## In3CrO6 (R-3)
r2SCAN+U results
average volume per atom: 12.2 Å³ per atom

## KLi3ThO4 (P2_1/m)
DFT (r2SCAN) results
average volume per atom: 12.4 Å³ per atom

## MgPdCu (Pnma)
DFT (r2SCAN) results
total magnetic moment per atom: 0.00 μB per atom

## Cu3Mn2SbO6 (C2/m), start: HSE06
G0W0 from HSE06 results
HSE06+G0W0 band gap: 2.66 eV
G0W0/HSE06 lowest spin-allowed direct bandgap: 2.68 eV
spin splitting of the conduction band edge (HSE06+G0W0): 0.00 eV
VBM exchange splitting ΔE_ex (G₀W₀/HSE06): 0.00 eV

## kesterite Cu2ZnGeS4 (I-4)
DFT (r2SCAN) results
ρ_calc: 4.41 g/cm³
formation energy ΔE_cp relative to the most competing phases: -6 meV atom⁻¹
cohesive energy (E_coh): 3.69 eV per atom
lab value: Cu2ZnGeS4 (orthorhombic, Pmn21): density 4.34 g/cm³ (experimental density)

## Zr3Ti2Mn3 (C2)
DFT (r2SCAN) results
average volume per atom: 18.4 Å³ per atom

## Ti2RuO6 (P2_1/c)
r2SCAN+U results
max. AM spin splitting: 0.37 eV
mean altermagnetic band splitting: 0.080 eV
energy gain of the most stable altermagnetic configuration over the lowest non-altermagnetic one: 0.0 meV per magnetic atom

## CuHgPCl (C2/m)
r2SCAN+rVV10 results
theoretical band gap E_g: 0.29 eV

## KNbSe2 (P63/mmc)
r2SCAN+rVV10 results
compression modulus: 66 GPa

## Li10ZnSn4Te5Se9 (R3)
HSEsol results
total magnetic moment per atom: 0.00 μB per atom

## Nb4MnC2 (Cmcm)
DFT (r2SCAN) results
average volume per atom: 13.7 Å³ per atom

## L12 trinickel aluminide
DFT (r2SCAN) results
shear modulus of elasticity: 102 GPa
Young's modulus: 261 GPa
lab value: shear modulus 77.8 GPa (L1_2), Young's modulus 200 GPa (L1_2, 298 K)

## orthorhombic CrN (Pmmn)
DFT (PBEsol) results
ρ_calc: 6.55 g/cm³
formation energy ΔE_cp relative to the most competing phases: 137 meV atom⁻¹
DOS at E_F: 0.27 per eV per atom
lab value: CrN (cubic, Fm-3m): density 6.14 g/cm³ (theoretical)

## FeNiSi(101) (Pnma)
DFT (r2SCAN) results
WF: 4.55 eV

## MnFeO2(OH) (P6_3mc)
r2SCAN+U+rVV10 results
maximum local magnetic moment: 4.07 Bohr magnetons
magnetization: 0.00 T
energy gain of the FM state over the most stable alternative spin configuration: -181 meV per magnetic atom

## Nb5CuB3 (Pm)
DFT (r2SCAN) results
formation enthalpy: -0.56 eV per atom

## Ru3Rh (Pm-3m)
DFT (r2SCAN) results
theoretical band gap E_g: 0.00 eV

## VTe2 (C2/m)
r2SCAN+rVV10 results
remark: the magnetic order is undecided
maximum local magnetic moment: 1.55 Bohr magnetons
magnetization: 0.20 T
absolute value of the spin polarization at E_F: 57 %
energy gain of the FM state over the most stable alternative spin configuration: 2 meV per magnetic atom

## Bi2RuO6 (C2/c)
DFT (r2SCAN) results
compression modulus: 88 GPa

## Li2Si (P3_121), spin-paired calculation
DFT (r2SCAN) results
average volume per atom: 15.2 Å³ per atom

## β-magnesium molybdate (C2/m)
DFT (r2SCAN) results
theoretical band gap E_g: 4.11 eV
lab value: band gap 4.97 eV (single crystal, optical absorption edge)

## NaCrP2S6 (Fdd2)
DFT (r2SCAN) results
maximum local magnetic moment: 2.75 Bohr magnetons
magnetization: 0.15 T
energy gain of the FM state over the most stable alternative spin configuration: 2.1 meV per magnetic atom

## Ir2PdGe (Cm)
DFT (r2SCAN) results
ρ_calc: 15.56 g/cm³
cohesive energy (E_coh): 5.68 eV per atom
DOS at E_F: 0.582 per eV per atom

## BaNi3Se4 (P2)
DFT (r2SCAN) results
maximum local magnetic moment: 1.08 Bohr magnetons
magnetization: 0.00 T
energy gain of the FM state over the most stable alternative spin configuration: -35 meV per magnetic atom